{"compound": "WZrN", "space_group": "P3m1", "method": "DFT (PBEsol)", "resistivity times mean free path, ρλ (mean over directions) [10⁻¹⁶ Ω m²]": 13.35, "resistivity times mean free path, ρλ (in the basal plane) [10⁻¹⁶ Ω m²]": 13.78, "resistivity times mean free path, ρλ (along c) [10⁻¹⁶ Ω m²]": 12.58, "Poisson's ratio (Hill average)": 0.284, "longitudinal speed of sound in a polycrystal [km/s]": 5.950, "transverse speed of sound in a polycrystal [km/s]": 3.265}
{"compound": "O3-ScNaO2", "method": "DFT (PBEsol)", "lowest optical phonon at the zone centre (negative if imaginary) [cm⁻¹]": 167.9, "mean lattice thermal conductivity at 300 K [W/(m K)]": 11.48, "lattice thermal conductivity across the c axis at 300 K [W/(m K)]": 14.12, "lattice thermal conductivity along the c axis at 300 K [W/(m K)]": 6.218, "mean lattice thermal conductivity at 300 K with a single isotope of each element [W/(m K)]": 11.49}
{"compound": "C15 Pt2La", "space_group": "Fd-3m", "observed": "a = 7.774 Å (diffraction)", "method": "DFT (PBEsol)", "density [g/cm³]": 15.13, "mean distance to the nearest neighbour [Å]": 2.895, "lattice constant a [Å]": 7.744, "mean distance from the La site to its 16 nearest neighbours [Å]": 3.246}
{"compound": "B2 Mo0.5W0.5", "space_group": "Pm-3m", "method": "DFT (PBEsol)", "density [g/cm³]": 14.96, "mean distance to the nearest neighbour [Å]": 2.722, "mean distance from Mo to its 8 nearest neighbours [Å]": 2.722, "mean distance from W to its 8 nearest neighbours [Å]": 2.722}
{"compound": "ordered Ta0.5Nb0.5Mo", "space_group": "Fm-3m", "method": "DFT (PBEsol)", "lattice constant a [Å]": 6.390, "density [g/cm³]": 11.86, "mean distance to the nearest neighbour [Å]": 2.767}
{"compound": "MoCu", "space_group": "P4/mmm", "system": "on the lattice of AuCu", "method": "r2SCAN meta-GGA", "density of states within about 0.2 eV of the Fermi level [states/eV per atom]": 0.630, "mean Fermi velocity [10⁵ m/s]": 5.585, "Drude plasma energy (mean over directions) [eV]": 6.304, "Drude plasma energy (in the basal plane) [eV]": 6.946, "Drude plasma energy (along c) [eV]": 4.765, "resistivity times mean free path, ρλ (mean over directions) [10⁻¹⁶ Ω m²]": 7.576}
{"compound": "TiMg2SiO6", "space_group": "R3", "method": "DFT-LDA", "mean electronic relative permittivity": 4.076, "long-wavelength refractive index (mean over directions)": 2.019, "birefringence (extraordinary less ordinary index)": -0.184}
{"compound": "diamond cubic Sn", "system": "P = 4 GPa", "observed": "Sn (Fd-3m) at ambient pressure: volume 34.19 Å³/atom (diffraction)", "method": "DFT (PBEsol)", "volume [Å³/atom]": 32}